DFT results

CuBiS2 [Pnma], -2.4% uniaxial strain along [001]; PET-OMat-S+D3(BJ) (machine-learned potential); volume 21.2 Å^3/atom [lab value: unstrained CuBiS2 (Pnma): volume 21.81 Å³/atom (diffraction)]
Ag₂HgGeS₂Se₂ [Fmm2]; r2SCAN; volume 24.8 Å^3/atom
MoRu [Pmma]; PET-OMAD-S (machine-learned potential); volume 14.3 Å^3/atom
TiNbCu [P4/nmm]; PBEsol; volume 15.1 Å^3/atom
MgGa2GeN4 [I-4]; r2SCAN; volume 11.5 Å^3/atom
Li₃PS₄ [I-42m]; MS0; volume 19.2 Å^3/atom
LiAu₅Al [P4/mmm]; OFR2; volume 16.9 Å^3/atom
Ba₂ZnO₃ [Immm]; r²SCAN+rVV10; volume 17.3 Å^3/atom [lab value: Ba2ZnO3 (C2/c): volume 17.36 Å³/atom (diffraction)]
InSbSeTe₂ [C2/m], uniaxial strain ∥ [010]: +2%; r²SCAN+D3(BJ); volume 30.6 Å^3/atom
Y₄Ir₃Pd [P4/mmm]; HISS; volume 20.1 Å^3/atom
In2NP [P3m1]; LDA; volume 19.6 Å^3/atom
GaN [P42/mnm]; PET-MAD-S 1.6 (machine-learned potential); volume 11.9 Å^3/atom [lab value: GaN (P63mc): volume 11.52 Å³/atom (diffraction)]
Mg₂SiO₄ [Fd-3m], -2.4% isotropic strain within the (001) plane; optPBE-vdW; volume 9.3 Å^3/atom [lab value: unstrained Mg2SiO4 (Fd-3m): volume 9.36 Å³/atom (diffraction)]
SrPdNi₄ [P-6m2]; PBEsol; volume 14.8 Å^3/atom
Ba₂LaRuO₆ [P-1], -0.5% isotropic strain within the (100) plane; PBEsol (remark: not the ground state); volume 15.3 Å^3/atom [lab value: unstrained Ba2LaRuO6 (P-1): volume 15.59 Å³/atom (diffraction)]
Tl2AgRhH6 [P-3m1]; r2SCAN; volume 14.1 Å^3/atom
ZrPtZn [Cmcm]; PBEsol; volume 17.0 Å^3/atom
Cs₃RbAuBr₃ [Amm2]; r2SCAN; volume 47.1 Å^3/atom
Sc₂HfAg [P4/mmm]; PBEsol; volume 20.7 Å^3/atom
HfZr2Se3Te3 [P3m1]; r²SCAN+D3(BJ); volume 28.0 Å^3/atom
Pd2Ga3 [P-3m1]; rMS-RPBEl; volume 16.3 Å^3/atom
Ag₈Al [I4/mmm], -1.5% isotropic strain within the (110) plane; EAM (force field); volume 16.9 Å^3/atom
Si₇Ge₉ [P3m1]; r2SCAN; volume 21.5 Å^3/atom
Zn₄S₃Se [P-4m2]; Stillinger-Weber (force field); volume 20.6 Å^3/atom
Sn₂Ge₄SiC [Fmm2], uniaxial strain ∥ [001]: +2.4%; GFN1-xTB (tight binding); volume 22.2 Å^3/atom
chalcopyrite CuAlSe₂, uniaxial strain ∥ [110]: +0.75%; HSE06; volume 22.0 Å^3/atom [lab value: unstrained CuAlSe2 (I-42d): volume 21.54 Å³/atom (diffraction)]
HfTa2Mo3C6 [P4/mmm]; PBEsol; volume 10.7 Å^3/atom
Mg₄SSe₃ [Pm-3m], uniaxial strain ∥ [110]: +1.6%; optPBE-vdW; volume 20.4 Å^3/atom
Cu₂PbTe₃ [Imm2]; r²SCAN+SOC; volume 29.8 Å^3/atom
Zn₂Hg₂SeS₃ [P1]; PBEsol; volume 22.5 Å^3/atom
Mn₃VSe₈ [P-3m1]; rVV10; volume 21.2 Å^3/atom
NaBeAs [P-6m2]; r2SCAN; volume 19.0 Å^3/atom [lab value: NaBeAs (P63/mmc): volume 18.85 Å³/atom (diffraction)]